Computed values

cubic CsPbF3 (Pm-3m) | DFT (PBE) | volume 23.6 A^3/atom; vs experimental value: volume 22.12 Å³/atom (diffraction)
BaAu2Se2 (barium gold selenide) (P41212) | r2SCAN meta-GGA | volume 29.8 A^3/atom
UWCN (Pnma) | r2SCAN meta-GGA | volume 12.4 A^3/atom
La2Rh9B6 (lanthanum rhodium boride) (P6/mmm) | r2SCAN meta-GGA | volume 13.9 A^3/atom
Mn2WF7 (manganese tungsten fluoride) (P-1) | r2SCAN+U | volume 13.3 A^3/atom
SrCdGe (Pnma) | r2SCAN meta-GGA | volume 25.6 A^3/atom
PbHg2CdF6 (lead mercury cadmium fluoride) (P4/nmm) | r2SCAN meta-GGA | volume 16.3 A^3/atom
PbNi2TeO6 (Cmcm) | r2SCAN+rVV10 | volume 13.8 A^3/atom
Li3Mn2O5 (lithium manganese oxide) (C2/m) | r2SCAN+U | volume 8.6 A^3/atom
Ba2OI2 (Ibam) | DFT (PBE) | volume 37.2 A^3/atom
MnNpF6 (manganese neptunium fluoride) (I4/m) | r2SCAN+U | volume 19.2 A^3/atom
RbAgHfF6 (Cc) | r2SCAN meta-GGA | volume 14.3 A^3/atom
FrPbI3 (francium lead iodide) (Cmcm) | r2SCAN+rVV10 | volume 45.8 A^3/atom
LiMgAlAs2 (P-4m2) | r2SCAN+rVV10 | volume 20.6 A^3/atom
CrSCl (P3m1) | r2SCAN+rVV10 | volume 19.7 A^3/atom
KAs4O6I (P6/mmm) | r2SCAN+rVV10 | volume 18.1 A^3/atom; vs experimental value: volume 18.35 Å³/atom (diffraction)